When ZrOHCl (space group Pmm2) (+0.8% biaxial strain in the (001) plane) is calculated with CHGNet 0.3.0 (machine-learned potential) (remark: doubtful: it relaxed to a cell whose proportions differ from the given one's by over 8%), the volume is 14.1 Å3/atom. We ran rev-vdW-DF2 on W2Mo2SeTe7 (space group Pm) (-0.5% uniaxial strain along [010]) and found that its longest Mo bond length in the first coordination shell is 2.747 Å and its average lateral strain is 0.100 %. When W3NbS8 (space group P-6m2) is calculated with GFN1-xTB (tight binding), the DOS within ~0.4 eV of E$_F$ is 0.263 states/eV per atom, the G$_{VRH}$ is 27.70 GPa, the Young's modulus (Voigt–Reuss–Hill average) is 72.07 GPa, the C$_{11}$ is 179.9 GPa, the C$_{12}$ is 41.00 GPa and the C$_{13}$ is 14.64 GPa. When C$_7$GeSi$_6$ (space group R3m, #160) (fixed SnSi$_6$C$_7$ cell) is calculated with DFT-PBEsol, the hole effective mass (harmonic mean over directions) is 0.593 mₑ. Experimentally, O2Si (amorphous) has an electron mass of 0.5 m_e (film, tunnelling effective mass, thermally grown thin oxide, Fowler-Nordheim tunnelling). When O$_2$Si (space group I-4m2, #119) (biaxial ε$_∥$ = -1.5%, (100) plane) is calculated with WC, the CBM effective mass is 0.97 mₑ. We ran PBE+D3(BJ) on WMoS2Se2 (space group Cm) (+1.2% uniaxial strain along [001]) (remark: doubtful) and found that its CBM effective mass is 0.62 mₑ. When Bi₂FeAlO₆ (space group No. 146) ((0001) in-plane biaxial strain of +3%, no out-of-plane cell relaxation) is calculated with DFT-r2SCAN (remark: not the ground state), the maximum local spin moment is 4.096 Bohr magnetons and the average in-plane stress (tensile positive) is 9.663 GPa. When Co$_2$NiSi$_6$ (space group Immm, #71) is calculated with DFT-PBEsol, the volume is 12.6 Å3/atom. When SrMg4Hf (space group P-6m2) is calculated with DFT-PBE (remark: doubtful: it includes the strain energy of another functional's geometry), the E$_{form}$ is 0.16 eV atom⁻¹. When ordered W$_{0.25}$Mo$_{0.75}$S$_2$ (space group Imm2, #44) (+1% (010) biaxial strain, out-of-plane dimension fixed) is calculated with vdW-DF-C09 (remark: doubtful), the CBM effective mass is 0.62 mₑ. When CoNiRuSi$_6$ (space group P3m1, #156) (biaxial ε$_∥$ = +1.5%, (10-10) plane) is calculated with DFT-PBEsol, the c-axis lattice parameter is 9.743 Å, the mass per unit volume is 5.282 g/cc, the ⟨d$_{NN}$⟩ is 2.316 Å, the shortest Si–X distance (X in the first shell) is 2.273 Å, the longest Si bond length in the first coordination shell is 3.037 Å and the (10-10) out-of-plane strain is -1.785 %. When AsCo (space group P6$_3$mc, #186) is calculated with DFT-PBEsol, the magnetic moment is 0.14 μ_B/atom. We ran DFT-PBE on HfNiSi$_4$Ti$_2$ (space group Pm, #6) and found that its volume is 14.8 Å3/atom. We ran DFT-PBEsol on CoH$_{11}$NaZr$_2$ (space group C2/m, #12) and found that its DOS within ~0.4 eV of E$_F$ is 0.159 states/eV per atom. Measurements on Ge0.25Si0.75 (diamond-type random alloy, Fd-3m) find a highest zone-centre phonon of 502 cm⁻¹ (film, 300 K, Raman scattering). When ordered Ge$_{0.25}$Si$_{0.75}$ (space group P-4m2, #115) is calculated with PET-MAD-S 1.6 (machine-learned potential) (remark: without LO-TO splitting), the maximum zone-center phonon frequency (no LO-TO splitting) is 490 cm^-1. We ran GFN1-xTB (tight binding) on C$_8$Si$_7$Ta (space group R3m, #160) and found that its volume is 11.6 Å3/atom.